compound & space group & case & functional & remark & result & expt. \\
\hline
rock-salt ZrN & - & - & DFT-r2SCAN & - & density of states within about 0.4 eV of the Fermi energy 0.322 states/eV per atom; arithmetic mean of the Voigt and Reuss shear moduli 159.2 GPa; Young's modulus (Voigt–Reuss–Hill average) 397.8 GPa; single-crystal elastic constant C11 566.7 GPa; single-crystal elastic constant C12 112.9 GPa; single-crystal elastic constant C44 125.2 GPa & shear modulus 153 GPa (rock salt, average shear modulus), Young's modulus 510 GPa (fcc), C11 471 GPa (rock salt), C12 88 GPa (rock salt), C44 138 GPa (rock salt) \\
rhombohedral Al2PSb & R3m & - & PBE0@PBE & - & calculated electronic band gap 1.64 eV & - \\
chalcopyrite CuInTe2 & - & - & SevenNet-l3i5 (machine-learned potential) & - & volume 31.2 Å^3/atom & volume 29.33 Å³/atom (diffraction) \\
Cd2MgHgS2Se2 & Pm & - & DFT-PBEsol & - & volume 26.1 Å^3/atom & - \\
(001)-oriented orthorhombic HfGe2 surface & Cmcm & 7.4 Å slab & DFT (LDA) & - & density of states within about 0.2 eV of the Fermi energy 0.349 states/eV per atom & - \\
Y2ScAlN4 & R3m & (11-20) surface, 6.6 Å film & DFT-PBE & - & calculated lowest direct bandgap 1.219 eV & - \\
BiPd & P63/mmc & (11-20) surface, 8.6 Å film & WC & doubtful: it includes the strain energy of another functional's geometry & E_surf 0.90 J/m^2 & - \\
trigonal Hf2Nb3WN6 & P3m1 & Ta-for-Nb substitution (site 1 of 3), doped with 8.33% tantalum & DFT-PBE & - & density of states within about 0.4 eV of the Fermi energy 0.320 states/eV per atom & - \\
orthorhombic PbSn4SeTe4 & Fmm2 & Sb-for-Te substitution (site 2 of 4), on 1 of 12 sublattice sites & r2SCAN+rVV10 & doubtful: the moment doesn't fit the electron count, so bands are partly filled on this k-mesh & cell spin magnetic moment 0.544 μB; maximum spin magnetic moment on a single atom 0.110 μB & - \\
orthorhombic ZrTi3N4Cl4 & Cmm2 & two-dimensional crystal, 1-layer-thick film & PBE+D3(BJ) & - & mean nearest-neighbour distance 2.165 Å; thickness between the outermost atoms 5.351 Å; lattice constant a 6.646 Å; b-axis length 7.942 Å & - \\
FeB-type HfSi & - & Nb-for-Hf substitution, doped with 6.25% niobium & DFT-r2SCAN & - & density of states within about 0.4 eV of the Fermi energy 0.267 states/eV per atom & - \\
CoAl2 & P-3m1 & - & BLYP & - & calculated electronic band gap 0.00 eV & - \\